r2SCAN run on Al3InO6 in #148 (remark: without LO-TO splitting) finished: top zone-centre optical mode = 731 cm-1
HSE06 run on Ga3BP3Sb in #38 (remark: without LO-TO splitting) finished: top zone-centre optical mode = 534 cm-1
PBEsol run on ZrAl3-type Pd3In in I4/mmm, +2% uniaxial strain along [001] (remark: without LO-TO splitting) finished: top zone-centre optical mode = 205 cm-1
HSE06+D3(BJ) run on 1T-niobium diselenide in #164, external pressure of 2 GPa (remark: without LO-TO splitting) finished: top zone-centre optical mode = 341 cm-1
PBEsol run on NbNi2Zn3 in P4/mmm (remark: without LO-TO splitting) finished: top zone-centre optical mode = 253 cm-1
PET-OMAD-S (machine-learned potential) run on Sn2HfSiO8 in Cmm2 (remark: without LO-TO splitting) finished: top zone-centre optical mode = 795 cm-1
SevenNet-0 (machine-learned potential) run on CrNb8 in #139 (remark: without LO-TO splitting) finished: top zone-centre optical mode = 186 cm-1
HSE12 run on L12 SnNi3, +3% biaxial (001) strain at constant perpendicular cell length (remark: without LO-TO splitting) finished: top zone-centre optical mode = 228 cm-1
PBEsol run on Sr2O5I in #5 (remark: without LO-TO splitting) finished: top zone-centre optical mode = 649 cm-1
PET-MAD-S 1.6 (machine-learned potential) run on In5GaP4Bi2 in P3m1 (remark: without LO-TO splitting) finished: top zone-centre optical mode = 342 cm-1
r2SCAN run on ZnCa4O5 in #79, +5.4% [001]/[110] shear strain (remark: without LO-TO splitting) finished: top zone-centre optical mode = 453 cm-1
PBEsol run on B2 iron monosilicide, external pressure of 9 GPa (remark: without LO-TO splitting) finished: top zone-centre optical mode = 359 cm-1 [experiment: FeSi (cubic B20, P213) at ambient pressure: highest zone-centre phonon = 436 cm⁻¹ (Raman scattering)]
rigid-ion Morse (force field) run on magnesium orthogermanate (Mg2GeO4) in #74, uniaxially strained by -1% along [001] (remark: without LO-TO splitting) finished: top zone-centre optical mode = 889 cm-1 [experiment: unstrained Mg2GeO4 (Fd-3m): highest zone-centre phonon = 777 cm⁻¹ (powder, Raman)]
MACE-MPA-0 (machine-learned potential) run on HgCd2Mg2Te5 in #44 (remark: without LO-TO splitting) finished: top zone-centre optical mode = 233 cm-1
r2SCAN run on InAu2Y in #225, same cell size and shape as ZrAu2In (remark: without LO-TO splitting) finished: top zone-centre optical mode = 176 cm-1
PBEsol run on Pd3O8 in #148 (remark: without LO-TO splitting) finished: top zone-centre optical mode = 888 cm-1
r2SCAN run on CaMg3Ge8 in R-3m (remark: without LO-TO splitting) finished: top zone-centre optical mode = 273 cm-1
r2SCAN run on Mg2Hg4Se5S in Cm, +1.5% biaxial strain in the (100) plane, other dimensions held (remark: without LO-TO splitting) finished: top zone-centre optical mode = 320 cm-1
PBEsol run on HgPdTl2Cl6 in #12, +1.5% [001]/[010] shear strain (remark: without LO-TO splitting) finished: top zone-centre optical mode = 352 cm-1
PBEsol run on GeSSe in #24 (remark: without LO-TO splitting) finished: top zone-centre optical mode = 378 cm-1
HSE12 run on Ni2As in #225 (remark: without LO-TO splitting) finished: top zone-centre optical mode = 264 cm-1
PET-MAD-S 1.6 (machine-learned potential) run on SnZnCa in #186 (remark: without LO-TO splitting) finished: top zone-centre optical mode = 218 cm-1
r2SCAN run on Na2AlGaSe4 in I-42m (remark: without LO-TO splitting) finished: top zone-centre optical mode = 375 cm-1
r2SCAN run on Sn3SiGe4 in #8, external pressure of 1.5 GPa (remark: without LO-TO splitting) finished: top zone-centre optical mode = 353 cm-1
PBEsol run on D022 vanadium trialuminide, uniaxially strained by +1.6% along [100] (remark: without LO-TO splitting) finished: top zone-centre optical mode = 384 cm-1
r2SCAN run on C40 niobium disilicide in #180 (remark: without LO-TO splitting) finished: top zone-centre optical mode = 396 cm-1
r2SCAN run on CuZr2Ge in #123, same cell size and shape as Ti2CuGe (remark: without LO-TO splitting) finished: top zone-centre optical mode = 322 cm-1
r2SCAN run on RuGe2 in C2/m, -0.5% uniaxial strain along [100] (remark: without LO-TO splitting) finished: top zone-centre optical mode = 333 cm-1
r2SCAN run on LiIBr2 in #166 (remark: without LO-TO splitting) finished: top zone-centre optical mode = 222 cm-1
HSE06 run on AgPt5 in #65 (remark: without LO-TO splitting) finished: top zone-centre optical mode = 200 cm-1
PBEsol run on BiCdCsCl6 in #149 (remark: without LO-TO splitting) finished: top zone-centre optical mode = 246 cm-1
r2SCAN run on MgTe in R3m (remark: without LO-TO splitting) finished: top zone-centre optical mode = 272 cm-1